DFT results

Q: What does r2SCAN + spin-orbit coupling give for hole-type charge carriers in Ag$_2$Se$_3$Sn [Imm2, no. 44] (remark: The undoped crystal's own electrons and holes change the coefficient by 10 μV/K or more up to 10²⁰ per cm³ at 300 K, up to 10²⁰ at 600 K and up to 10²⁰ at 900 K, and the second set's often at heavier doping and lower temperature too. Those values, of which some even have their sign reversed, hang on the overlap, and on giving electrons and holes the same relaxation time. r2SCAN can close a real gap)?
A: The Seebeck coefficient α for a doping density of 1e+18/cm³ at 600 K is -18 uV/K, the Seebeck coefficient α for a doping density of 1e+19/cm³ at 600 K is -3 uV/K, the Seebeck coefficient α for a doping density of 1e+20/cm³ at 600 K is 96 uV/K and the Seebeck coefficient α for a doping density of 1e+21/cm³ at 600 K is 46 uV/K.

Task: estimate the r2SCAN result for Mg$_2$MoN$_4$Zn [I$\bar{4}$2m, no. 121].
Answer: ordinary index of refraction n$_o$ (E ⊥ c) 2.451 and n (E ∥ c) 2.218

Measurements on CuO2Rb (Cmcm) find a volume of 19.50 Å³/atom (diffraction).
Q: What does r2SCAN give for CuO$_2$Rb [Cmcm, no. 63]?
A: The cell volume per atom is 19.4 Å³/atom.

Q: What does r2SCAN give for diaspore-type gallium oxide hydroxide (at 600 kelvin)?
A: The phonon frequency below which 50% of the heat is carried for a grain size of 100 nm is 115 cm⁻¹ and the phonon frequency below which 90% of the heat is carried for a grain size of 100 nm is 325 cm⁻¹.